Calculated properties

When unstrained SnO2 (P42/mnm) is measured, the band gap is 3.5 eV (approximate). According to hybrid DFT (HSE06), cubic tin(IV) oxide (SnO2) [Fd-3m] (with the lattice vectors of TiO2) has a calculated band gap of 5.45 eV.
According to DFT (PBE), orthorhombic Zn3Ga [Immm] (+2% (001) biaxial strain) has a density of states within about 0.2 eV of the Fermi level of 0.294 states/eV per atom, a mean Fermi velocity of 12.81 10⁵ m/s and a mean in-plane stress, positive in tension of 1.541 GPa.
At the DFT (PBEsol) level, tetragonal TiSnO4 [I-4m2] shows a volume of 12.7 Å³/atom.
At the SevenNet-l3i5 (machine-learned potential) level, tetragonal Co4NiGe10 [I4/mmm] shows an energy of formation of -0.19 eV/atom.
According to PET-OMat-S (machine-learned potential), orthorhombic B2Al2P3As [Amm2] has a volume of 16.6 Å³/atom.
At the DFT (PBEsol) level, trigonal TaCo2Cu [P3m1] shows a density of 11.78 g/cm³, a mean distance to the nearest neighbour of 2.490 Å, a lattice constant a of 2.655 Å, a lattice constant c of 8.364 Å and a mean distance from the Ta site to its 12 nearest neighbours of 2.694 Å.
According to DFT (r2SCAN), tetragonal LuNi2Ge2 [I4/mmm] has a density of states within about 0.2 eV of the Fermi level of 0.603 states/eV per atom.
According to DFT (PBEsol), tetragonal Gd2AuSn4 [P-4m2] (with the lattice vectors of Gd2AuBi4) has a mean distance to the nearest neighbour of 3.018 Å and a mean distance from the Sn site to its first shell of neighbours of 3.408 Å.
According to MACE-MPA-0+D3(BJ) (machine-learned potential), GeC3O8 [C2] has a lowest optical phonon at the zone centre (negative if imaginary) of 114.2 cm⁻¹.
At the PET-MAD-S 1.6 (machine-learned potential) level, rhombohedral MgHgS2 [R3m] (-3% (0001) biaxial strain) shows a lowest optical phonon at the zone centre (negative if imaginary) of 42.20 cm⁻¹.
According to PET-OMat-S (machine-learned potential), tetragonal MnFe6Pt2Ni [P4mm] has a lowest optical phonon at the zone centre (negative if imaginary) of 57.30 cm⁻¹.
According to DFT (r2SCAN), monoclinic Sn2Si3O10 [C2] has a calculated smallest direct gap of 3.928 eV.
At the DFT (r2SCAN) level, a freestanding sheet of AgCrP2Se6 (uniaxially strained in-plane by +3.6%, normal to a shortest lattice vector) shows a largest spin moment on one atom of 2.990 μB.
Measurements on NbN (Fm-3m) find a volume of 10.47 Å³/atom (diffraction). According to DFT (PBEsol), NbN [P-62m] has a volume of 11.2 Å³/atom.
Measurements on Ir (Fm-3m) find a volume of 14.15 Å³/atom (diffraction). At the DFT (r2SCAN) level, iridium (Ir) shows a volume of 14.3 Å³/atom.
According to DFT (PBE), L10 AuCu [P4/mmm] has an elastic constant C33 of 154.9 GPa, an elastic constant C44 of 54.63 GPa, a Drude plasma energy (mean over directions) of 8.057 eV, a Drude plasma energy (in the basal plane) of 8.011 eV, a Drude plasma energy (along c) of 8.148 eV and a resistivity times mean free path, ρλ (mean over directions) of 8.600 10⁻¹⁶ Ω m².